With Tersoff (force field), we obtain for Ge3Si in R3m (remark: without LO-TO splitting) a top zone-centre optical mode of 427 cm^-1.

Calculations on ordered PbS0.5Se0.5 in No. 166 with PBE (remark: without LO-TO splitting) yield a top zone-centre optical mode of 183 cm^-1.

Calculations on FeNi2ZnAl2 in No. 6 with PET-OMat-S (machine-learned potential) (remark: without LO-TO splitting) yield a top zone-centre optical mode of 360 cm^-1.

Calculations on InAuSb2 in No. 156 with PBEsol (remark: without LO-TO splitting) yield a top zone-centre optical mode of 172 cm^-1.

With PET-OMat-S (machine-learned potential), we obtain for Pd2PtNiGe2 in P-6m2 (remark: without LO-TO splitting) a top zone-centre optical mode of 257 cm^-1.

Calculations on NaAg3Cl4 in No. 215 with PBE (remark: without LO-TO splitting) yield a top zone-centre optical mode of 190 cm^-1.

With MACE-MPA-0 (machine-learned potential), we obtain for ZrSe in No. 194 (remark: without LO-TO splitting) a top zone-centre optical mode of 226 cm^-1.

With PET-OMat-S (machine-learned potential), we obtain for PtCuSn2 in No. 164 (remark: without LO-TO splitting) a top zone-centre optical mode of 217 cm^-1.

Calculations on rock-salt PbTe (uniaxial [001] strain of -2.4%) with PBE (remark: without LO-TO splitting) yield a top zone-centre optical mode of 69 cm^-1. In the lab, unstrained PbTe (rock salt, Fm-3m) shows a highest zone-centre phonon of 18 cm⁻¹ (5 K, optical spectroscopy).

With PBEsol, we obtain for Li2AgCl3 in No. 71 ((100) biaxial strain, ε = +1.6%) (remark: without LO-TO splitting) a top zone-centre optical mode of 278 cm^-1.

Calculations on Hf2ZrSe6 in No. 164 ((0001) biaxial strain, ε = +0.8%) with SevenNet-0+D3(BJ) (machine-learned potential) (remark: without LO-TO splitting) yield a top zone-centre optical mode of 243 cm^-1.

With PET-OMat-S (machine-learned potential), we obtain for zinc-blende ZnO ((110) biaxial strain, ε = -4.5%) (remark: without LO-TO splitting) a top zone-centre optical mode of 406 cm^-1. In experiments on unstrained ZnO (P63mc), the highest zone-centre phonon is 551.7 cm⁻¹ (single crystal, 10 K, inelastic neutron scattering).

Calculations on PbSnS2 in R-3m (on the lattice of PbSnSe2) with PET-OMat-S (machine-learned potential) (remark: without LO-TO splitting) yield a top zone-centre optical mode of 197 cm^-1.

With PET-OMat-S (machine-learned potential), we obtain for HfVO4 in No. 119 (remark: without LO-TO splitting) a top zone-centre optical mode of 655 cm^-1.

With SevenNet-0 (machine-learned potential), we obtain for Li2NbSe2 in No. 115 (with the lattice vectors of Li2CrSe2) (remark: without LO-TO splitting) a top zone-centre optical mode of 350 cm^-1.

With PBEsol, we obtain for Ru ((0001) biaxial strain, ε = -1%) (remark: without LO-TO splitting) a top zone-centre optical mode of 266 cm^-1.

With r2SCAN+rVV10, we obtain for InScAsCl in No. 160 (remark: without LO-TO splitting) a top zone-centre optical mode of 376 cm^-1.

With SevenNet-0 (machine-learned potential), we obtain for Pt3Cu4Al5 in Cmm2 (remark: doubtful: it relaxed to a cell whose proportions differ from the given one's by over 8%; without LO-TO splitting) a top zone-centre optical mode of 416 cm^-1.

With Tersoff (force field), we obtain for zinc-blende SiGe in F-43m (+0.75% biaxial strain in the (001) plane) (remark: without LO-TO splitting) a top zone-centre optical mode of 445 cm^-1. In experiments on Si0.5Ge0.5 (diamond-type random alloy, Fd-3m), the highest zone-centre phonon is 490 cm⁻¹ (film, 300 K, Raman scattering).

With PBEsol, we obtain for InAlPAs in No. 156 (remark: without LO-TO splitting) a top zone-centre optical mode of 381 cm^-1.

Calculations on ordered Ti0.5Zr0.5N in No. 123 (under an applied pressure of 8 GPa) with PBE (remark: without LO-TO splitting) yield a top zone-centre optical mode of 585 cm^-1.

Calculations on Mn2CuAgIn8 in P422 with MACE-MPA-0 (machine-learned potential) (remark: without LO-TO splitting) yield a top zone-centre optical mode of 180 cm^-1.

Calculations on YAlN2 in No. 156 with PET-OMAD-S (machine-learned potential) (remark: without LO-TO splitting) yield a top zone-centre optical mode of 701 cm^-1.

Calculations on hexagonal close-packed Ir ((0001) plane strained biaxially by +2%, remaining dimensions unchanged) with r²SCAN (remark: without LO-TO splitting) yield a top zone-centre optical mode of 184 cm^-1.

Calculations on HfNb2 in No. 227 with SevenNet-l3i5 (machine-learned potential) (remark: without LO-TO splitting) yield a top zone-centre optical mode of 282 cm^-1.

With MACE-MPA-0 (machine-learned potential), we obtain for diamond (C) (remark: without LO-TO splitting) a top zone-centre optical mode of 1161 cm^-1. In the lab, C (Fd-3m) shows a highest zone-centre phonon of 1332 cm⁻¹ (diamond, single crystal, T2g, Raman).

With r²SCAN, we obtain for ordered Rb0.5K0.5Cl in No. 123 (remark: without LO-TO splitting) a top zone-centre optical mode of 148 cm^-1.

With MACE-MPA-0+D3(BJ) (machine-learned potential), we obtain for MgGeN2 in No. 156 ((0001) biaxial strain, ε = -0.75%) (remark: without LO-TO splitting) a top zone-centre optical mode of 812 cm^-1.

With MACE-MPA-0 (machine-learned potential), we obtain for Pb3SnNb2O9 in No. 123 (remark: without LO-TO splitting) a top zone-centre optical mode of 601 cm^-1.

Calculations on CaMgFeH6 in No. 216 ((110) biaxial strain, ε = -0.75%) with SevenNet-0 (machine-learned potential) (remark: without LO-TO splitting) yield a top zone-centre optical mode of 2013 cm^-1.

Calculations on NaNO2 in No. 44 with MACE-MPA-0+D3(BJ) (machine-learned potential) (remark: without LO-TO splitting) yield a top zone-centre optical mode of 1326 cm^-1. Experimentally, it has a highest zone-centre phonon of 1320 cm⁻¹ (ferroelectric, 298 K, A1 internal mode nu1, only TO modes listed).

With SevenNet-l3i5 (machine-learned potential), we obtain for Pd4GeSi3 in R3 (remark: without LO-TO splitting) a top zone-centre optical mode of 270 cm^-1.